Calculated properties

At the DFT-HSE06 level, Y7MoSi8O28 [P1, #1] shows a calculated band gap of 4.20 eV.
At the DFT-r2SCAN level, MnGa4 [Im-3m, #229] shows a heat of formation of -0.14 eV atom⁻¹.
At the DFT-PBEsol level, Sc17Zr18Re [P312, #149] shows a heat of formation of 0.02 eV atom⁻¹.
At the DFT-r2SCAN level, La2Sb2O7Cl2 [C2/m, #12] shows a V/N of 15.2 Å³ per atom.
At the r²SCAN+rVV10 level, BaRhIn [P21/c, #14] shows a shear modulus of 13 GPa and a Young's modulus of elasticity of 35 GPa.
At the DFT-r2SCAN level, Dy2O3 [Ia-3] (remark: 4f moments left out) shows a net magnetization of 0.00 μ_B/atom.
According to r²SCAN+rVV10, NaLiBi2Se4 [R-3m, #166] has a net magnetization of 0.00 μ_B/atom.
At the DFT-r2SCAN level, K3MoF6 [Ia-3] shows a V/N of 18.8 Å³ per atom.
At the DFT-r2SCAN level, Co11Ga [P4/mmm, #123] shows a net magnetization of 1.63 μ_B/atom.
At the DFT-r2SCAN level, ZrIn [Cmcm, #63] (slab: large) shows a ΔE_F* (r2SCAN) of -1.36 eV.
At the DFT-r2SCAN level, CaIrO3 [P21/m] shows a net magnetization of 0.20 μ_B/atom. In the lab, CaIrO3 (Cmcm) shows a saturation moment per atom of 0.008 μB (polycrystal, 5 K, SQUID magnetometry).
According to DFT-r2SCAN, CaSi4O9 [P321, #150] has a shear modulus of 55 GPa and a Young's modulus of elasticity of 142 GPa.